potassium antimonide KSb2 [Fd-3m] / MACE-MPA-0 (machine-learned potential) (remark: without LO-TO splitting) / top optical phonon: 110 cm⁻¹
lead zirconium tin oxide Pb2ZrSnO6 [P4/mmm] / SevenNet-l3i5 (machine-learned potential) (remark: without LO-TO splitting) / top optical phonon: 760 cm⁻¹
intermetallic LiRuIn2 [Fm-3m], +3% (110) biaxial strain / DFT (PBEsol) (remark: without LO-TO splitting) / top optical phonon: 366 cm⁻¹
Sb2AlP2As [P3m1] / PET-MAD-S 1.6 (machine-learned potential) (remark: without LO-TO splitting) / top optical phonon: 521 cm⁻¹
PdNiGeSi [P4mm] / DFT (PBEsol) (remark: without LO-TO splitting) / top optical phonon: 370 cm⁻¹
In4AlGa3N7As [Pm] / PET-MAD-S 1.6 (machine-learned potential) (remark: without LO-TO splitting) / top optical phonon: 704 cm⁻¹
Rb2TeF6 [Fm-3m] / DFT (PBE) (remark: without LO-TO splitting) / top optical phonon: 499 cm⁻¹
lithium hydride [Fm-3m] / PBE+D3(BJ) (remark: without LO-TO splitting) / top optical phonon: 684 cm⁻¹ [lab value: highest zone-centre phonon = 592 cm⁻¹ (zone-centre TO phonon)]